Computed values

## monoclinic W$_2$NbS$_3$Se$_3$ [Cm]
r²SCAN+D3(BJ) results
calculated electronic band gap: 0.0 eV

## InGa2P3 [Cc]
SOGGA11-X results
calculated electronic band gap: 3.9 eV

## tetragonal Li$_2$Te [P4/nmm]
DD-r²SCANH results
calculated electronic band gap: 3.3 eV

## tetragonal Cs$_2$MoOBr$_5$ [I4mm], under biaxial strain of +3% in the (001) plane, other dimensions fixed
N12-SX results
calculated electronic band gap: 2.3 eV

## rhombohedral SnS$_2$ [R-3m], +0.8% equibiaxial strain in (0001)
rVV10 results
calculated electronic band gap: 0.9 eV
experiment: unstrained SnS2 (berndtite, P-3m1): band gap 2.1 eV

## Hf4SiP [I422]
HSE06 results
calculated electronic band gap: 0.0 eV

## tetragonal TiCl$_4$ [I-42m]
HSE06+D3 results
calculated electronic band gap: 4.8 eV

## orthorhombic VAu [Pmma]
PBEsol+DMFT results
calculated electronic band gap: 0.0 eV

## cubic In$_3$Au$_4$Sn [Im-3m]
HSE06 results
calculated electronic band gap: 0.0 eV

## orthorhombic ordered In$_{0.2}$Ga$_{0.4}$Al$_{0.4}$P [Imm2]
LDA results
calculated electronic band gap: 1.3 eV

## tetragonal Mg$_2$AgAlSe$_4$ [I-42m]
HISS results
calculated electronic band gap: 3.3 eV

## Hg3In3As2PSe3 [Cm], +3% biaxial strain in the (010) plane
HSE06 results
calculated electronic band gap: 0.0 eV

## KB2NbO6 [R-3]
DD-r²SCANH results
calculated electronic band gap: 5.8 eV

## orthorhombic CsRbAgSb [Ama2], -1.5% equibiaxial strain in (001)
HSE06 results
calculated electronic band gap: 1.9 eV

## monoclinic K$_4$Pd$_2$S$_5$O [Cm]
DD-RSH-CAM results
calculated electronic band gap: 1.6 eV

## tetragonal AgAlSe$_2$ [P-4m2], +2.4% equibiaxial strain in (001)
PBEsol results
calculated electronic band gap: 0.5 eV
experiment: unstrained AgAlSe2 (chalcopyrite, I-42d): band gap 2.55 eV

## GaAl2N3 [I4/mmm]
Hartree-Fock results
calculated electronic band gap: 12.1 eV
experiment: GaAl2N3 (alloy, P63mc): band gap 4.87 eV (film, optical transmittance and reflectance)

## Ba4PoTe3 [Pm-3m], +2.4% biaxial strain in the (001) plane
B3LYP results
calculated electronic band gap: 2.7 eV

## NaPtPS2O2 [Ima2]
DD-RSH-CAM results
calculated electronic band gap: 4.9 eV

## rhombohedral BeZn$_4$SSe$_4$ [R3m], lattice fixed to that of BeCd$_4$SSe$_4$
DD-r²SCANH results
calculated electronic band gap: 2.3 eV

## monoclinic ordered SrZn$_{0.5}$Cd$_{0.5}$OTe [Cm]
TPSSh results
calculated electronic band gap: 2.2 eV

## cubic NiGe [P2$_1$3], lattice fixed to that of RhGe
HSE06 results
calculated electronic band gap: 0.0 eV

## rhombohedral ordered Cd$_{0.25}$Zn$_{0.75}$O [R-3m]
HSE06 results
calculated electronic band gap: 1.9 eV
experiment: Cd0.25Zn0.75O (alloy, P63mc): band gap 2.46 eV (film, near-band-edge luminescence)

## tetragonal Ti$_4$AgZn [P4/mmm]
HSE03 results
calculated electronic band gap: 0.0 eV